1. SnGe2SiO8 (Pmmm), -1% uniaxial strain along [010]: HSE06@PBE computed smallest valence-to-conduction band gap at the same k-point 3.038 eV
2. hexagonal BN (P-6m2, hexagonal), [11-20] axis strained uniaxially by -1%: DFT (LDA) computed smallest valence-to-conduction band gap at the same k-point 4.326 eV; vs observed: BN (hexagonal (layered), P63/mmc): smallest direct gap = 6.42 eV (film, 300 K, photocurrent excitation spectroscopy)
3. Ge7Si3 (R3m), at 0.5 GPa: PBE0 computed smallest valence-to-conduction band gap at the same k-point 1.680 eV
4. tetragonal GeS2 (P42/nmc, tetragonal): PBE+D3(BJ) computed smallest valence-to-conduction band gap at the same k-point 1.286 eV
5. ilmenite-type LiTaO3 (R-3, rhombohedral): HSE06@PBE computed smallest valence-to-conduction band gap at the same k-point 6.272 eV; vs observed: LiTaO3 (R3c): smallest direct gap = 4.9 eV (298 K)
6. tetragonal MgSnO2 (magnesium tin oxide) (P4mm, tetragonal): GW (G₀W₀@PBE) computed smallest valence-to-conduction band gap at the same k-point 2.834 eV
7. cubic Mg2Ge: DFT (PBE) computed smallest valence-to-conduction band gap at the same k-point 0.946 eV; vs observed: smallest direct gap = 1.64 eV (antifluorite, E0 transition at k = 0, tentative assignment, electroreflectance)
8. TlSe-type InGaSe2 (I4/mcm), +0.75% biaxial strain in the (110) plane: DFT (r2SCAN) (remark: doubtful: the gap is so narrow that the bands may be crossed or inverted) computed smallest valence-to-conduction band gap at the same k-point 0.104 eV
9. monoclinic Zn3SSeTe (Cm, monoclinic), [010] axis strained uniaxially by -1.6%: PBEsol+D3(BJ) computed smallest valence-to-conduction band gap at the same k-point 0.819 eV
10. PbCdSeTe (P3m1): GW (G₀W₀@PBE) computed smallest valence-to-conduction band gap at the same k-point 1.863 eV
11. orthorhombic PbGePBr (Pmn21, orthorhombic), -2% biaxial strain parallel to (010): rev-vdW-DF2 computed smallest valence-to-conduction band gap at the same k-point 1.023 eV
12. WMoSe2Te2 (P3m1), -1.6% uniaxial strain along [1-100]: hybrid DFT (HSE06) computed smallest valence-to-conduction band gap at the same k-point 1.750 eV
13. rhombohedral InAlO3 (indium aluminum oxide) (R32, rhombohedral), +2% biaxial strain in (10-10), no Poisson relaxation: HSE06@PBE computed smallest valence-to-conduction band gap at the same k-point 4.189 eV
14. SnGeTe2 (R-3m): DFT (PBEsol) (remark: doubtful: the gap is so narrow that the bands may be crossed or inverted) computed smallest valence-to-conduction band gap at the same k-point 0.134 eV
15. orthorhombic Rb2SnAs2 (rubidium tin arsenide) (Ibam, orthorhombic), at the lattice parameters of Cs2SnAs2: HSE06@PBE computed smallest valence-to-conduction band gap at the same k-point 1.347 eV
16. HfZrTi2O8 (P-4m2), -2.4% biaxial strain in the (110) plane, other dimensions held: DFT (PBE) computed smallest valence-to-conduction band gap at the same k-point 2.525 eV
17. monoclinic ordered NaTa0.5Nb0.5O3 (C2, monoclinic): HSE06@PBE computed smallest valence-to-conduction band gap at the same k-point 5.980 eV
18. hexagonal Zn4InGaO7 (zinc indium gallium oxide) (P63/mmc, hexagonal): DFT (PBE) computed smallest valence-to-conduction band gap at the same k-point 0.937 eV
19. AuGaBr4 (C2/m): DFT (LDA) computed smallest valence-to-conduction band gap at the same k-point 1.544 eV
20. monoclinic In2GaSe3 (indium gallium selenide) (C2/m, monoclinic), -4.5% biaxial strain parallel to (001): HSE06@PBE computed smallest valence-to-conduction band gap at the same k-point 2.117 eV
21. WSSe, freestanding sheet, biaxially strained in plane by +2%: DFT (PBEsol) computed smallest valence-to-conduction band gap at the same k-point 1.575 eV
22. Si2CO2 (I-4m2): DFT (LDA) computed smallest valence-to-conduction band gap at the same k-point 2.658 eV
23. wurtzite CuCl (P63mc): r²SCAN+D3(BJ) computed smallest valence-to-conduction band gap at the same k-point 1.062 eV; vs observed: CuCl (F-43m): band gap = 3.31 eV
24. GaAl3As3Sb (Cm): GLLB-SC computed smallest valence-to-conduction band gap at the same k-point 1.801 eV
25. trigonal GaB2N2P (P3m1, trigonal): HSE06@PBE computed smallest valence-to-conduction band gap at the same k-point 1.694 eV
26. tetragonal PbTi2GeO6 (P4mm, tetragonal): DFT (PBEsol) computed smallest valence-to-conduction band gap at the same k-point 2.458 eV
27. Ge2SiP3, freestanding sheet, biaxially strained in plane by +4.5%: DFT (PBE) computed smallest valence-to-conduction band gap at the same k-point 1.294 eV
28. trigonal Hf2TiO6 (hafnium titanium oxide) (P-3m1, trigonal): GW (G₀W₀@PBE) computed smallest valence-to-conduction band gap at the same k-point 3.587 eV
29. Ge4SSeTe2, sheet, +2% biaxial strain in its plane: HSE06@PBE computed smallest valence-to-conduction band gap at the same k-point 1.031 eV
30. rhombohedral Al2O3 (aluminum oxide) (R3m, rhombohedral), +2.4% [0001] uniaxial strain, lateral dimensions fixed: DFT (LDA) computed smallest valence-to-conduction band gap at the same k-point 4.257 eV; vs observed: unstrained Al2O3 (α (corundum), R-3c): band gap = 9.0 eV (approximate value)
31. tetragonal InAl2F9 (indium aluminum fluoride) (P4/mmm, tetragonal), pressurized to 3 GPa: mBJ computed smallest valence-to-conduction band gap at the same k-point 9.238 eV
32. trigonal ordered Cd0.5Zn0.5S0.5Se0.5 (P3m1, trigonal): HSE06@PBE computed smallest valence-to-conduction band gap at the same k-point 2.288 eV; vs observed: Cd0.5Zn0.5S0.5Se0.5 (wurtzite, P63mc): band gap = 2.45 eV (film, 300 K, optical transmission)